crystal & symmetry & case & method & remark & result & experiment \\
\hline
Co$_{7}$Pd$_{3}$ & P3m1, no. 156 & +1% [1-100] uniaxial strain, lateral dimensions fixed & PBE & - & DOS within ~0.2 eV of E$_{F}$ 0.952 states/eV per atom; spin polarization around the Fermi energy -68.08 %; maximum local spin moment 1.909 μB; strain-induced change in total energy 1.082 meV atom⁻¹; applied uniaxial stress (σ > 0 for tension) 2.941 GPa & - \\
CoRu & Cmmm & at 6 GPa & vdW-DF-cx & - & DOS within ~0.2 eV of E$_{F}$ 1.619 states/eV per atom; average band velocity magnitude at E$_{F}$ 3.261 10⁵ m/s; spin polarization around the Fermi energy -20.62 %; maximum local spin moment 1.475 μB & - \\
CoAgAl & P3m1 & on the lattice of CoCuAl & SCAN & - & DOS within ~0.2 eV of E$_{F}$ 0.312 states/eV per atom; average band velocity magnitude at E$_{F}$ 6.099 10⁵ m/s; spin polarization around the Fermi energy 7.40 %; maximum local spin moment 1.450 μB & - \\
InAl3C3 & P-6m2 & - & PW91 & - & DOS within ~0.2 eV of E$_{F}$ 0.263 states/eV per atom & - \\
AuBiSe$_{2}$ & P3m1, no. 156 & - & RPBE & - & DOS within ~0.2 eV of E$_{F}$ 0.259 states/eV per atom; average band velocity magnitude at E$_{F}$ 4.477 10⁵ m/s & - \\
Ba2NiMoSe6 & Fm-3m & - & AM05 & - & DOS within ~0.2 eV of E$_{F}$ 0.874 states/eV per atom; spin polarization around the Fermi energy 15.84 %; maximum local spin moment 0.515 μB & - \\
ZnCdAl & P4mm, no. 99 & - & LDA & - & DOS within ~0.2 eV of E$_{F}$ 0.262 states/eV per atom; average band velocity magnitude at E$_{F}$ 10.94 10⁵ m/s & - \\
VReSTe3 & P3m1 & at 4 GPa & rVV10 & - & DOS within ~0.2 eV of E$_{F}$ 0.858 states/eV per atom & - \\
RhO2 & P42/mnm & +1.5% uniaxial strain along [110] & PBEsol & - & DOS within ~0.2 eV of E$_{F}$ 0.607 states/eV per atom; strain-induced change in total energy 2.761 meV atom⁻¹; applied uniaxial stress (σ > 0 for tension) 6.012 GPa & - \\
CaPd2Ge2 & I4/mmm & - & revPBE & - & DOS within ~0.2 eV of E$_{F}$ 0.511 states/eV per atom & - \\
CdH$_{2}$ & Fm-3m, no. 225 & - & LDA & - & DOS within ~0.2 eV of E$_{F}$ 0.273 states/eV per atom; average band velocity magnitude at E$_{F}$ 6.920 10⁵ m/s & - \\
ordered In$_{1.5}$Al$_{0.5}$NAs & Cmm2, no. 35 & - & r2SCAN & - & DOS within ~0.2 eV of E$_{F}$ 0.120 states/eV per atom & - \\
PtNiGeSi & P21/m & +1% uniaxial strain along [100] & PBE & - & DOS within ~0.2 eV of E$_{F}$ 0.366 states/eV per atom; strain-induced change in total energy 0.630 meV atom⁻¹; applied uniaxial stress (σ > 0 for tension) 1.539 GPa & - \\
TlLiOS & P4/nmm, no. 129 & - & LDA & doubtful & DOS within ~0.2 eV of E$_{F}$ 0.114 states/eV per atom & - \\
TaW$_{3}$Ag & Cm, no. 8 & +2% [001] uniaxial strain, lateral dimensions fixed & PBE & doubtful: the average over energy may be far from the value at the Fermi level itself, and can even change the other way & DOS within ~0.2 eV of E$_{F}$ 0.660 states/eV per atom & - \\
ordered Zr$_{0.5}$Ti$_{0.5}$Si & Pmn2$_{1}$, no. 31 & +2% equibiaxial strain in (010), other strain components zero & r2SCAN & - & DOS within ~0.2 eV of E$_{F}$ 0.286 states/eV per atom & - \\
CuAl$_{4}$ & Ccce, no. 68 & at 10 GPa & PBE & - & DOS within ~0.2 eV of E$_{F}$ 0.302 states/eV per atom & - \\
Al$_{2}$PN & P-4m2, no. 115 & - & LDA & doubtful & DOS within ~0.2 eV of E$_{F}$ 0.101 states/eV per atom & - \\
Ti$_{4}$MoAl$_{3}$ & Cm, no. 8 & - & r2SCAN & doubtful: the average over energy may be far from the value at the Fermi level itself, and can even change the other way & DOS within ~0.2 eV of E$_{F}$ 0.731 states/eV per atom & - \\
Th$_{2}$SbPTe$_{2}$ & P-4m2, no. 115 & using the Th$_{2}$AsPTe$_{2}$ cell parameters & LAK & - & DOS within ~0.2 eV of E$_{F}$ 0.276 states/eV per atom & - \\
Hf3Pt & P63/mmc & - & PBEsol & - & DOS within ~0.2 eV of E$_{F}$ 1.026 states/eV per atom & - \\
TaMoSeTe$_{3}$ & - & nanosheet & MS2 & - & DOS within ~0.2 eV of E$_{F}$ 0.696 states/eV per atom & - \\
PdTe2 & P-3m1 & +3.38% shear strain between [1-100] and [0001] & PBEsol & - & DOS within ~0.2 eV of E$_{F}$ 0.477 states/eV per atom; strain-induced change in total energy 1.801 meV atom⁻¹; τ 0.801 GPa & - \\
WSnSe$_{4}$ & P-6m2, no. 187 & (0001) biaxial strain, ε = +1.2% & PBE & - & DOS within ~0.2 eV of E$_{F}$ 0.291 states/eV per atom & - \\
CoNiGeSi & Pm, no. 6 & - & LDA & - & DOS within ~0.2 eV of E$_{F}$ 0.379 states/eV per atom & - \\
RuIrSi$_{4}$ & R-3m, no. 166 & - & SCAN & - & DOS within ~0.2 eV of E$_{F}$ 0.519 states/eV per atom & - \\
AgAlO2 & P4/mmm & on the lattice of AuAlO2 & PBE+D3(BJ) & - & DOS within ~0.2 eV of E$_{F}$ 0.158 states/eV per atom; average band velocity magnitude at E$_{F}$ 2.699 10⁵ m/s & - \\
HfZrTiN3 & P3m1 & +1% uniaxial strain along [0001] & LAK & - & DOS within ~0.2 eV of E$_{F}$ 0.347 states/eV per atom & - \\
ZrTa$_{4}$C$_{5}$ & C2/m, no. 12 & - & PBE & - & DOS within ~0.2 eV of E$_{F}$ 0.281 states/eV per atom & - \\
InAlAsN & Pmm2, no. 25 & (001) biaxial strain, ε = +1.5% & LAK & doubtful: the k-mesh, or the interpolation on it, may be too coarse & DOS within ~0.2 eV of E$_{F}$ 0.238 states/eV per atom & - \\
B2 NiSi & Pm-3m & - & PW91 & - & DOS within ~0.2 eV of E$_{F}$ 0.323 states/eV per atom; average band velocity magnitude at E$_{F}$ 6.935 10⁵ m/s & - \\
Cu2Sb-type manganese aluminum germanide & P4/nmm, no. 129 & -3% [001] uniaxial strain, lateral dimensions fixed & PBEsol & - & DOS within ~0.2 eV of E$_{F}$ 0.582 states/eV per atom; spin polarization around the Fermi energy -62.65 %; maximum local spin moment 1.662 μB; strain-induced change in total energy 11.92 meV atom⁻¹; applied uniaxial stress (σ > 0 for tension) -8.964 GPa & unstrained MnAlGe (P4/nmm): ordered moment 1.4 μB (powder, for Mn, neutron diffraction) \\